Simulation summary

| Compound | Space group | System | Theory | Remark | Result | measured |
|---|---|---|---|---|---|---|
| Y2FeAu | P4/mmm | +0.75% (001) biaxial strain | LDA+SOC | doubtful | largest local spin magnetic moment μ_spin 0.152 μ_B | - |
| mercury sulfide (HgS) | R3m | - | PET-MAD-S 1.6 (machine-learned potential) | - | volume 26.2 Å³ per atom | HgS (F-43m): volume = 25.05 Å³/atom (diffraction) |
| BaBi | P-6m2 | - | DFT (PBEsol) | without LO-TO splitting | top zone-centre optical mode 100 cm^-1 | - |
| ordered Hg0.5Zn0.5S0.5Se0.5 | R3m | - | DFT-LDA | - | elastic stiffness constant C44 19.66 GPa; Poisson's ratio (Voigt–Reuss–Hill average) 0.354; aggregate compressional wave velocity VP 3.730 km/s; polycrystalline transverse sound velocity 1.771 km/s; ΘD (elastic) 208.3 K | - |
| W2Co3PtNi2 | Pmm2 | on the lattice of Fe2Co3PtNi2 | DFT-LDA | - | DOS near EF (about ±0.2 eV) 0.798 states/eV per atom | - |
| Cd4Sb2S | I4/mmm | - | N12 | - | volume 27.1 Å³ per atom | - |
| Hf4GaGeSi2 | P-6m2 | - | DFT (PBEsol) | - | DOS near EF (about ±0.2 eV) 0.395 states/eV per atom; Hill shear modulus 47.48 GPa; E_VRH 125.5 GPa; elastic stiffness constant C11 141.3 GPa; elastic stiffness constant C12 92.77 GPa; elastic stiffness constant C13 103.3 GPa | - |
| Cu4In2Al2S6TeSe | P1 | - | HSE06 hybrid DFT | - | theoretical bandgap energy 1.84 eV | - |
| MgCdS2 | Cm | - | AM05 | - | theoretical Eg (direct) 2.203 eV | - |
| silicon tetrachloride (SiCl4) | I-43m | P = 2 GPa | DFT-LDA | - | orientationally averaged effective hole mass (harmonic average) 1.274 m_0 | - |
| Mg2LaSbO6 | R3 | - | LAK | - | ΔEf -2.80 eV per atom | - |
| La2C2As4ClF | Pm | - | r2SCAN meta-GGA | - | volume 25.1 Å³ per atom | - |